Calculated properties

compound  space group  theory  result  experimental value
Na2TiSe3  C2/m  r2SCAN  volume per atom 22.5 Å3/atom  -
Cs2AcIO6  R-3m  r2SCAN  occupation n_5p per I atom 1.4; iodine 5p band centre (filled states only, valence band top at zero) -5.64 eV; occupation n_2p per O atom 4.9; oxygen 2p band centre (filled states only, valence band top at zero) -1.95 eV  -
delta′-Ti2N  I41/amd  r2SCAN  reflectance at 450 nm 53 %; reflectance at 550 nm 54 %; reflectance at 633 nm 54 %; reflectance at 650 nm 55 %  -
CsUNbO6  P21/c  r2SCAN  volume per atom 19.0 Å3/atom  volume 18.50 Å³/atom (diffraction)